Computed values

cubic YAlF6 (Fm-3m) | r2SCAN0 | computed Eg 10.82 eV
RbNaHfF6 (P4/nmm) | r2SCAN | volume per atom 17.7 Å3/atom
hexagonal BaInO2Cl (P-6m2) | HSE06 | computed minimum direct energy gap 3.83 eV
monoclinic SrCdFe2O6 (P21) | r2SCAN | net magnetization 0.00 Bohr magnetons per atom
monoclinic RbNaCdO2 (C2/c) | HSE06 | computed minimum direct energy gap 2.57 eV
Ra4SrUO8 (P-1) | r2SCAN | computed Eg 1.93 eV
tetragonal Sc2OsPb (P4/mmm) | r2SCAN | mass density 9.75 g cm⁻³ | energy above the lowest-energy combination of other phases 4 meV/atom | energy of cohesion 5.27 eV/atom | density of states at the Fermi level 0.25 per eV per atom
monoclinic MgP4 (P21/c) | PBE | volume per atom 20.0 Å3/atom; vs experiment: volume = 19.46 Å³/atom (diffraction)
cubic N4Te3 (Fm-3m) | r2SCAN+rVV10 | volume per atom 20.6 Å3/atom
BaZnSbF (P4/nmm) | r2SCAN | mass density 5.89 g cm⁻³ | energy above the lowest-energy combination of other phases -22 meV/atom | energy of cohesion 3.74 eV/atom
LuY3H4 (Fm-3m) | r2SCAN | mass density 5.54 g cm⁻³ | energy above the lowest-energy combination of other phases 28 meV/atom | energy of cohesion 3.83 eV/atom | density of states at the Fermi level 0.44 per eV per atom
monoclinic Na2CuNiO4 (C2/m) | r2SCAN+U | heat of formation -1.27 eV/atom